Task: estimate the DFT (PBEsol) result for intermetallic Sc2AuGa3 (P3m1).
Answer: density of states N(E) averaged over approximately EF ± 0.2 eV 0.286 states/eV per atom

Task: estimate the rVV10 result for C7H7NO2Te4 (P21/c) (remark: without LO-TO splitting).
Answer: highest optical phonon frequency at Γ 3358 cm-1

Task: estimate the DFT (PBEsol) result for InAl2Ga2N3As2 (Cm).
Answer: density of states N(E) averaged over approximately EF ± 0.2 eV 0.053 states/eV per atom

Q: What does PET-MAD-S 1.6 (machine-learned potential) give for hafnium zirconium carbide (Hf4ZrC4) (I4/m) (remark: without LO-TO splitting)?
A: The highest optical phonon frequency at Γ is 637 cm-1.

Task: estimate the rev-vdW-DF2 result for magnesium copper fluoride (MgCu2F12) (P-4m2) (remark: doubtful).
Answer: hole effective mass mh* harmonically averaged over directions 2.174 m_e

Task: estimate the GFN1-xTB (tight binding) result for Mo2SSe3 (P3m1) (remark: doubtful: it relaxed to a cell whose proportions differ from the given one's by over 8%).
Answer: compression modulus 47 GPa

Task: estimate the PET-OMat-S (machine-learned potential) result for CaSrPBr (R3m).
Answer: compression modulus 31 GPa

Q: What does r2SCAN meta-GGA give for barium strontium calcium telluride (BaSr2CaTe4) (P2/m)?
A: The lowest optical-branch frequency at the BZ center (negative for an imaginary mode) is 48.51 cm-1.

Task: estimate the r2SCAN meta-GGA result for KBiF6 (potassium hexafluorobismuthate) (R-3).
Answer: compression modulus 22 GPa

Q: What does HSE06+D3 give for In2Te2S3 (C2/m)?
A: The volume is 29.2 Å³/atom.

Task: estimate the MGGAC result for indium aluminum selenide (In2AlSe4) (I-4) (-0.75% biaxial strain in the (001) plane).
Answer: density of states N(E) averaged over approximately EF ± 0.2 eV 0.350 states/eV per atom

Q: What does HSE06 hybrid DFT give for cesium gold arsenide (Cs2AuAs) (Cmcm) (remark: doubtful: it includes the strain energy of another functional's geometry)?
A: The E_form is -0.54 eV/atom.

Q: What does PBEsol+D3(BJ)-ATM give for intermetallic VZnGa (P63/mmc)?
A: The volume is 13.4 Å³/atom.

Q: What does r2SCAN meta-GGA give for copper titanium nitride (CuTiN2) (Pnma)?
A: The theoretical bandgap is 0.00 eV.

Task: estimate the rVV10 result for C14H12F4At2N2 (P21/c) (remark: doubtful: two programs disagree under rVV10).
Answer: electron effective mass 2.64 m_e

Task: estimate the DFT (PBEsol) result for Pb4CdS3Se2 (R3m).
Answer: E_form -0.54 eV/atom

Task: estimate the rMS-RPBEl result for L12 TaCo3 (Pm-3m).
Answer: volume 11.7 Å³/atom
In the lab, it shows a volume of 12.36 Å³/atom (diffraction).

Task: estimate the MACE-MPA-0 (machine-learned potential) result for silver bismuth oxide (AgBi3O6) (P2/m) (remark: without LO-TO splitting).
Answer: highest optical phonon frequency at Γ 522 cm-1

Task: estimate the DFT (PBEsol) result for CoFe7B4 (Amm2) (at 12 GPa).
Answer: maximum distance from Fe to its first-shell neighbors 2.616 Å and volume change -4.211 %

Task: estimate the PBEsol+D3(BJ) result for CIN (Pmmn) (at 1.5 GPa).
Answer: volume 21.3 Å³/atom

Task: estimate the DFT (PBEsol) result for potassium niobium oxide (K3NbO8) (I-42m).
Answer: theoretical direct gap Eg,dir 2.925 eV

Q: What does HISS give for yttrium palladium arsenide (Y3Pd4As4) (Immm)?
A: The density of states N(E) averaged over approximately EF ± 0.4 eV is 0.252 states/eV per atom.

Task: estimate the MACE-MPA-0 (machine-learned potential) result for ruthenium indium oxide (RuInO4) (P21/c).
Answer: Hill-averaged shear modulus GH 61.68 GPa, Young's modulus E in the Hill approximation 165.3 GPa, Voigt-Reuss-Hill Poisson ratio ν_VRH 0.340, longitudinal wave speed cL in a polycrystal 6.311 km/s, isotropic aggregate VS 3.108 km/s and Debye temperature from elastic wave velocities 452.2 K

Task: estimate the HSE06+D3(BJ) result for Hf2Ta2Se7Te (Pm) (remark: doubtful: it includes the strain energy of another functional's geometry).
Answer: E_form -1.08 eV/atom